Computed values

crystal  space group  case  method  remark  result  measured
Ag  -  +1.6% uniaxial strain along [111]  r2SCAN meta-GGA  -  phonon-induced electrical resistivity parallel to the basal plane at 300 K 1.813 micro-ohm cm; phonon-limited electrical resistivity ρc at 300 K 1.900 micro-ohm cm; electron-phonon coupling constant λ 0.146; average distance an electron travels between collisions at 300 K 47.90 nm  unstrained Ag (Fm-3m): resistivity 1.63 μΩ cm (bulk), electron–phonon coupling constant 0.11 (tunnelling); unstrained Ag (cubic, Fm-3m): resistivity 1.59 μΩ cm (293 K)
Cd5ZnSe4Te2  P3m1, no. 156  -  r2SCAN-L  -  formation energy -0.63 eV/atom  -
Hf3ZrC2N2  Cmmm, no. 65  -  DFT (PBEsol)  -  electronic density of states near the Fermi level (within about 0.2 eV) 0.231 states/eV per atom  -
TaNbIn  I4mm, no. 107  -  r2SCAN meta-GGA  -  room-temperature resistivity 26.2 micro-ohm cm  -
Cs4RbCuO2Se  P4/mmm, no. 123  -  r2SCAN meta-GGA  -  lattice constant a 5.898 Å; cell length c 9.099 Å; volumetric mass density 4.153 g/cc; mean distance to the closest neighbouring atom 2.645 Å  -
GaCl3  P-1  -  evGW@r2SCAN  -  calculated band gap 8.31 eV  -
BaCu2  P6/mmm, no. 191  -  HSEsol  -  mean atomic volume 24.4 A^3/atom  -
Ga3B2NAs4  R3m, no. 160  on the lattice of Ga3B2NP4  HSE06 hybrid DFT  -  electronic density of states near the Fermi level (within about 0.2 eV) 0.031 states/eV per atom  -
Hg3Zn3S4Se2  P3m1, no. 156  -  r2SCAN meta-GGA  -  formation energy -0.55 eV/atom  -
ScAlO3  P21/m, no. 11  +3% biaxial strain in the (100) plane  MACE-MPA-0 (machine-learned potential)  -  mean atomic volume 12.6 A^3/atom  unstrained ScAlO3 (Pnma): volume 9.30 Å³/atom (293 K, diffraction)
PdGeS4  P2/m, no. 10  -  optPBE-vdW  -  mean atomic volume 20.7 A^3/atom  -
CaC2N2Se2  C2/c, no. 15  +3.6% uniaxial strain along [010], other dimensions held  PET-OMat-S (machine-learned potential)  without LO-TO splitting  highest Γ-point phonon frequency 2044 cm⁻¹  -
Mg2SnSiAs4  I-4  -  HISS  -  mean atomic volume 25.2 A^3/atom  -
ScBiSe3  P21/m  -  DFT (PBEsol)  without LO-TO splitting  highest Γ-point phonon frequency 270 cm⁻¹  -
Au2In2Sb  P-3m1, no. 164  -4.5% uniaxial strain along [11-20]  DFT-LDA  -  mean atomic volume 22.6 A^3/atom  -
KVCl6  F-43m  -  EV93  doubtful  ε∞ (isotropic average) 3.471; orientationally averaged refractive index in the long-wavelength limit 1.863  -